Experimentally, Cs2Ge3S8Zn (P21/c) has a volume of 27.55 Å³/atom (293 K, diffraction). DFT-r2SCAN gives Cs2Ge3S8Zn (space group P21/c, #14) (remark: it relaxed far from the starting structure) a volume of 28.8 Å³ per atom.

DFT-r2SCAN predicts that C15 LuRh2 (space group Fd-3m, #227) has an energy of formation of -0.78 eV per atom.

In experiments on AlVTe2O8 (P21/c), the band gap is 2.9 eV (UV-vis diffuse reflectance). B3LYP gives AlVTe2O8 (space group P21/c) (on the r2SCAN+rVV10 structure) a computed band gap of 4.28 eV.

vdW-DF2 predicts that spinel ZnCr2S4 (space group Fd-3m) has a computed band gap of 1.09 eV.